TiTaAl2 (I4/mmm)
functional: PET-OMAD-S (machine-learned potential)
incompressibility: 130 GPa

hexagonal titanium niobium aluminum carbide TiNbAlC (P-6m2, #187)
functional: SevenNet-l3i5 (machine-learned potential)
incompressibility: 151 GPa
observed: TiNbAlC (alloy, P63/mmc): bulk modulus = 183 GPa (synchrotron XRD in diamond anvil cell)

rock-salt sodium chloride
functional: PBE
incompressibility: 24 GPa
observed: bulk modulus = 25.2 GPa (single crystal, adiabatic, ultrasonic)

rock-salt CsBr (Fm-3m)
functional: LDA
incompressibility: 17 GPa
observed: CsBr (Pm-3m): bulk modulus = 15.6 GPa (adiabatic)

rhombohedral Ta3W3Al2 intermetallic (R32, #155)
functional: r2SCAN
incompressibility: 220 GPa

trigonal tin silicide SnSi2 (P3m1, #156)
functional: PET-OMAD-S (machine-learned potential)
incompressibility: 65 GPa

rock-salt barium oxide
functional: PBE
incompressibility: 71 GPa
observed: bulk modulus = 74.06 GPa (298 K, isothermal)

PtNiSi4 (R-3m)
functional: PET-OMat-S (machine-learned potential)
incompressibility: 136 GPa

Cu3Sn (Pm-3m)
functional: PBEsol
incompressibility: 130 GPa
observed: Cu3Sn (Pmmn): bulk modulus = 113.8 GPa (ultrasonic pulse-echo)

Heusler GaNi2Zr
functional: LDA
incompressibility: 186 GPa

CuAu-ordered GaInSb2 (P-4m2)
functional: PBEsol
incompressibility: 47 GPa

tetragonal TaRhRu2 intermetallic (P4/mmm, #123)
functional: PET-OMat-S (machine-learned potential)
incompressibility: 256 GPa

NiAs-type TiAs (P63/mmc)
functional: PBEsol
incompressibility: 127 GPa

RhZn (Pm-3m)
functional: PET-OMAD-S (machine-learned potential)
incompressibility: 190 GPa

alpha-CsCl (Pm-3m), at 4.5 GPa
functional: PBEsol
incompressibility: 40 GPa
observed: CsCl (CsCl structure, Pm-3m): bulk modulus = 17.12 GPa (Murnaghan fit to 45 kbar, piston displacement compression)

Co3OsAl4 (Im-3m)
functional: PET-OMAD-S (machine-learned potential)
incompressibility: 195 GPa

PbF2 (Fm-3m)
functional: PBEsol
incompressibility: 77 GPa
observed: bulk modulus = 60.7 GPa (β)

trigonal magnesium zinc oxide MgZnO2 (P3m1, #156)
functional: PBEsol
incompressibility: 132 GPa

orthorhombic niobium titanium carbide Nb2TiC3 (Immm, #71)
functional: PBEsol
incompressibility: 304 GPa

tetragonal TiCuAl intermetallic (I4mm, #107)
functional: PET-OMAD-S (machine-learned potential)
incompressibility: 119 GPa

Ag (Fm-3m), at 6 GPa
functional: PBEsol
incompressibility: 154 GPa
observed: Ag (Fm-3m) at ambient pressure: bulk modulus = 100 GPa (approximate value)

wurtzite zinc oxide (P6_3mc, #186), +2.4% biaxial strain parallel to (0001)
functional: PBEsol
incompressibility: 131 GPa
observed: unstrained ZnO (P63mc): bulk modulus = 139.4 GPa (adiabatic)

antifluorite potassium hexachloroplatinate
functional: PET-MAD-S 1.6 (machine-learned potential)
incompressibility: 16 GPa

body-centered cubic tantalum
functional: PBEsol
incompressibility: 209 GPa
observed: bulk modulus = 200 GPa